crystal  symmetry  system  functional  remark  volume [Å³/atom]  measured
tetragonal BaPdBN  P4/nmm  -  DFT-r2SCAN  -  17  -
orthorhombic Ta₂Ir₅Co  Amm2  -  DFT-r2SCAN  -  14  -
hexagonal MgZrAu  P-62m  -  DFT-PBEsol  -  19  -
rhombohedral lithium metagallate  R-3m  -  DFT (LDA)  -  10  LiGaO2 (Pna21): volume = 10.75 Å³/atom (diffraction)
PtSn2Nb2S10  P-3m1  at 6 GPa  r2SCAN+D3(BJ)  -  19  -
tetragonal Ga₂Se₂Te  I4₁md  biaxial ε∥ = -0.75%, (001) plane  DFT-HSE06  -  29  unstrained Ga2Se2Te (I41md): volume = 28.26 Å³/atom (diffraction)
Zr4Ir4Si3Ge  Pm  -  HISS  -  16  -
triclinic C₈H₈Fe₂N₈O₄S₂  P-1  at 0.5 GPa  HSE06+D3(BJ)  doubtful: the cell isn't fully relaxed  12  C8H8Fe2N8O4S2 (P-1) at ambient pressure: volume = 12.20 Å³/atom (183 K, diffraction)
MgAl2GeO6  R3  -  DFT-PBEsol  -  9  -
C6H4BrNO  P21/c  at 4 GPa  r2SCAN+D3(BJ)-ATM  -  10  C6H4BrNO (P21/c) at ambient pressure: volume = 12.52 Å³/atom (290 K, diffraction)
rhombohedral CdGa₄Sb₄S  R3m  uniaxial strain ε = +2.4% along [11-20]  DFT-r2SCAN  -  29  -
orthorhombic Hf₂ZnAl  Pmmm  -  DFT-HSE06  -  19  -
tetragonal SiSn  I-4  -  BEEF-vdW  -  28  -
ZrRu2N  P4/nmm  -  DFT-PBEsol  -  13  -
tetragonal NbGeAs  P4/nmm  -  SevenNet-l3i5 (machine-learned potential)  -  17  -
tetragonal Ag₂CoAl₃  P4/mmm  -  MACE-MPA-0 (machine-learned potential)  -  15  -